First-principles data

Within DFT-HSE06, Ca7Hf12O32Pb (Cm) is found to have a bandgap calculated with spin–orbit coupling (SOC) of 4.80 eV.
AlB2-type B2Sc (P6/mmm) was studied in DFT-r2SCAN, where its formation energy per atom equals -0.91 eV atom⁻¹. When B2Sc (P6/mmm) is measured, the formation enthalpy is -307 kJ/mol (AlB2 type, solution calorimetry).
F48Mo7Te (Immm) was studied in HSE06+D3, where its formation energy per atom equals -2.40 eV atom⁻¹.
Within DFT-r2SCAN, the point defect V_S^× in Er2GeS (R-3m) (remark: 4f moments left out) is found to have a total magnetic moment difference (cell with one vacancy minus perfect cell) of 0.00 Bohr magnetons.
ordered Ba0.875Ca0.125WN3 (P1) was studied in DFT-HSE06, where its net magnetization equals 0.00 μB/atom.
The point defect Ni_i in ordered In0.5Ga0.5O (R-3m) was studied in DFT-r2SCAN, where its ΔV_rel(Ni_i) equals 16.3 Å3 and its net cell magnetic moment change ΔM for one added Ni atom equals 0.00 Bohr magnetons.
Within DFT-r2SCAN, Sc6Fe2In (Immm) is found to have a formation energy per atom of -0.17 eV atom⁻¹.
The (01-12) surface of F6LiNb (R-3) was studied in r2SCAN+rVV10, where its electron affinity E_ea calculated with a semilocal XC functional equals 4.77 eV and its semilocal ionisation potential IP = E_vac − E_V equals 10.90 eV.
Within an optimally tuned hybrid (PBE-based), HgSb2O6 (P-31m) is found to have a tuned fraction of short-range exact exchange of 24.0 % and a Wannier spread Ω of the orbital used for tuning of 0.88 Å².
Ba8Ca8F56Mo7Te (P1) was studied in r2SCAN+U (remark: the magnetic order is undecided), where its net magnetization equals 0.28 μB/atom.
Within r2SCAN+rVV10, the (001) surface of Pt6SbSc (P4/mmm) is found to have a workfunction of 4.45 eV.
Within DFT-HSE06, MnTa4C2S4 (R-3m) is found to have a theoretical band gap of 0.00 eV.
BiHg4Se2Cl5 (P21/c) was studied in DD-RSH-CAM, where its theoretical electronic band gap from the dielectric-dependent range-separated hybrid DD-RSH-CAM equals 3.60 eV. Experiment gives it a band gap of 2.53 eV (powder, diffuse reflectance).
The (210) surface of beta-Mn-type Al2CMo3 was studied in r2SCAN+rVV10, where its γ_surf equals 2.70 J/m².
Within r2SCAN+U, BaCoEr2O5 (Immm) (remark: 4f moments left out) is found to have a net magnetization of 0.00 μB/atom.
AlCuPt2 (P4/mmm) was studied in DFT-r2SCAN, where its average formation energy E_f for a vacancy set equals 1.30 eV.